1. α-Bi2SeO5 (space group Aem2), +1.5% biaxial strain in the (010) plane: HSE06+D3(BJ) calculated band gap 4.18 eV
2. Zr5NbC2As2 (space group Amm2): PET-OMat-S (machine-learned potential) compression modulus 150 GPa
3. RbKH₂I₄ (space group I422): HSE06 V/N 37.8 Å³/atom
4. Pb₄SnS₃Se₂ (space group I4/mmm), at 1 GPa: LDA V/N 24.9 Å³/atom
5. GaAs (space group Cmcm): OFR2 DOS within ~0.4 eV of EF 0.351 states/eV per atom
6. LaFeO₃ (space group Pm3̄m), on the lattice of LaAlO3: revTPSS DOS within ~0.2 eV of EF 0.512 states/eV per atom, spin polarization around the Fermi energy -67.56 %, max. atomic spin moment ms 2.299 μ_B; vs experiment: unstrained LaFeO3 (orthorhombic perovskite, Pnma): ordered moment = 4.6 μB (for Fe)
7. Fe₂PtNiN (space group P4/mmm): PBEsol DOS within ~0.2 eV of EF 0.828 states/eV per atom, spin polarization around the Fermi energy -64.25 %, GH 100.4 GPa, aggregate Young's modulus Y (VRH) 265.0 GPa, elastic constant C11 409.9 GPa, elastic constant C12 153.8 GPa
8. Sn₄Zr₄CN (space group C2/m): PET-OMat-S (machine-learned potential) compression modulus 94 GPa
9. SmRh3B (space group Pm-3m): SevenNet-l3i5 (machine-learned potential) GH 48.40 GPa, aggregate Young's modulus Y (VRH) 133.0 GPa, elastic constant C11 260.3 GPa, elastic constant C12 132.9 GPa, elastic constant C44 40.22 GPa, Poisson's ratio νH in the Hill approximation 0.374
10. Al₃B₅Sb₅As₃ (space group P3m1): PBEsol DOS within ~0.4 eV of EF 0.172 states/eV per atom
11. TiMnO₃ (space group R3c): LDA+U calculated Eg (direct) 2.180 eV
12. Mo₃RuCN (space group Imm2), -0.5% uniaxial strain along [100]: PBEsol energy difference ΔE with respect to the unstrained lattice 0.538 meV atom⁻¹, tension-positive uniaxial stress -2.626 GPa
13. CuAu-ordered GaP₀.₅As₀.₅, -2% biaxial strain in the (001) plane: PBEsol energy difference ΔE with respect to the unstrained lattice 7.389 meV atom⁻¹, mean in-plane stress (negative in compression) -2.746 GPa
14. MgVF₆ (space group C2/m): HSE06 calculated band gap 3.01 eV
15. ScLiO2 (space group P63/mmc): HSE06 volumetric mass density 2.786 g/cm^3, average nearest-neighbor distance 1.853 angstrom, a-axis length 3.200 angstrom, cell parameter along the c axis 11.28 angstrom, average nearest-neighbor distance at the 6-coordinate Sc site 2.129 angstrom
16. zinc-blende BN, +3.6% shear strain between [110] and [001]: revTPSS calculated Eg (direct) 8.455 eV; vs experiment: BN (hexagonal (h-BN), P63/mmc): smallest direct gap = 6.45 eV (film, doped, 300 K, photocurrent excitation spectroscopy)
17. NbV₃Ge₈ (space group Immm): PET-OMat-S (machine-learned potential) GH 87.35 GPa, aggregate Young's modulus Y (VRH) 214.9 GPa, Poisson's ratio νH in the Hill approximation 0.230, polycrystalline longitudinal sound velocity 5.791 km/s, polycrystalline transverse sound velocity 3.429 km/s, Debye temperature derived from elastic moduli 454.5 K
18. VCr₂ (space group P2₁/m): rMS-RPBEl calculated band gap 0.00 eV
19. HfCu₂Zn (space group P4/mmm): SCAN DOS within ~0.2 eV of EF 0.632 states/eV per atom, ⟨vF⟩ 5.165 10⁵ m/s
20. Co4PtPd3 (space group R3m): MACE-MPA-0 (machine-learned potential) elastic constant C44 65.07 GPa, Poisson's ratio νH in the Hill approximation 0.319, polycrystalline longitudinal sound velocity 5.020 km/s, polycrystalline transverse sound velocity 2.590 km/s, Debye temperature derived from elastic moduli 362.8 K
21. Ag5Cu3 (space group P2/m), +1.6% biaxial strain in the (001) plane: HISS calculated band gap 0.00 eV
22. C14 Laves phase TiCr₂: rMS-RPBEl E_form 0.01 eV atom⁻¹
23. Pt2NiZn (space group I4/mmm), spins alternating (110) planes: AM05 magnetic moment 0.00 μB per atom
24. Ba₂Mg₂Sb₃ (space group C2/m): PBEsol (remark: doubtful: the gap is so narrow that the bands may be inverted) hole effective mass (harmonic mean over directions) 0.378 mₑ